At the SevenNet-0 (machine-learned potential) level, orthorhombic strontium tin oxide (Sr3Sn2O7) in Cmcm, no. 63 shows a V/N of 14.7 Å³ per atom. As measured, it has a volume of 14.12 Å³/atom (diffraction).
At the DFT (PBEsol) level, orthorhombic Sc2Al3P3S3 in Pmm2, no. 25 shows a V/N of 23.3 Å³ per atom.
According to r2SCAN meta-GGA, rutile VO2 in P42/mnm (spins parallel) has a V/N of 9.8 Å³ per atom. Experiment gives VO2 (P42/mnm) a volume of 9.77 Å³/atom (diffraction).
At the PET-OMAD-S (machine-learned potential) level, InTaO4 in Cmcm shows a V/N of 14.8 Å³ per atom. As measured, InTaO4 (P2/c) has a volume of 11.98 Å³/atom (diffraction).
According to DFT (PBEsol), TaS2 in P21/c has a V/N of 19.4 Å³ per atom. In the lab, TaS2 (Fmm2) shows a volume of 35.06 Å³/atom (diffraction).
At the HSE06 hybrid DFT level, cubic potassium ytterbium bromide (KYbBr3) in Pm-3m, no. 221 shows a V/N of 35.9 Å³ per atom.
At the MACE-MPA-0 (machine-learned potential) level, tetragonal Ti2Ir2In intermetallic in P4/mbm, no. 127 shows a V/N of 16.6 Å³ per atom.
According to PET-MAD-S 1.6+D3(BJ) (machine-learned potential), triclinic C10H4Cl2N2S in P-1, no. 2 (external pressure of 3 GPa) has a V/N of 10.8 Å³ per atom. In experiments on C10H4Cl2N2S (P-1) at ambient pressure, the volume is 13.25 Å³/atom (299 K, diffraction).
At the DFT (PBEsol) level, tetragonal tungsten digermanide in I4/mmm, no. 139 (+1.2% isotropic strain within the (001) plane) shows a V/N of 15.2 Å³ per atom.
According to HSE06 hybrid DFT, LiIn2Te3I in Cm has a V/N of 37.1 Å³ per atom.
According to DFT (PBEsol), Hf3GeC2 in P63/mmc has a V/N of 14.4 Å³ per atom.
According to GAM, tetragonal Zr5Ni2Au intermetallic in P-4m2, no. 115 has a V/N of 19.3 Å³ per atom.
According to DFT (PBEsol), hexagonal scandium ruthenium sulfide (Sc6RuS2) in P-62m, no. 189 has a V/N of 18.2 Å³ per atom.
At the PET-MAD-S 1.6 (machine-learned potential) level, monoclinic ordered Ga0.8Al0.2Sb in Cm, no. 8 (-0.8% isotropic strain within the (11-20) plane) shows a V/N of 28.7 Å³ per atom.
At the PET-OMat-S (machine-learned potential) level, RbZnCrF6 in P312 shows a V/N of 17.3 Å³ per atom.
According to r2SCAN+rVV10, trigonal titanium tin platinum sulfide (Ti2SnPtS8) in P3m1, no. 156 (-1.6% isotropic strain within the (0001) plane) has a V/N of 19.9 Å³ per atom.
According to MS2, tetragonal Rh3NiAl4 intermetallic in P4/mmm, no. 123 has a V/N of 12.8 Å³ per atom.
At the DFT (PBEsol) level, titanite-type CaGe2O5 in C2/c (-1.2% biaxial strain in the (100) plane) shows a V/N of 11.2 Å³ per atom. Experiment gives unstrained CaGe2O5 (P1) a volume of 11.28 Å³/atom (diffraction).
At the HSE06 hybrid DFT level, LuSbO4 in P21/c shows a V/N of 12.2 Å³ per atom.
According to rev-vdW-DF2, monoclinic Sn3In6Te11Se in Cm, no. 8 has a V/N of 30.9 Å³ per atom.
At the HSE12s level, orthorhombic barium iridium oxide (BaIrO2) in Cmcm, no. 63 (-1% isotropic strain within the (010) plane) shows a V/N of 16.8 Å³ per atom.
According to r2SCAN meta-GGA, monoclinic CaMg3Ge8O20 in Pm, no. 6 has a V/N of 10.3 Å³ per atom.
According to DFT (PBEsol), rhombohedral Cd3Zn2Se3Te2 in R3m, no. 160 (external pressure of 1 GPa) has a V/N of 22.2 Å³ per atom.
At the r2SCAN meta-GGA level, hexagonal LaLi3Al2 intermetallic in P6/mmm, no. 191 (+1% strain applied along the [11-20] axis) shows a V/N of 20.9 Å³ per atom.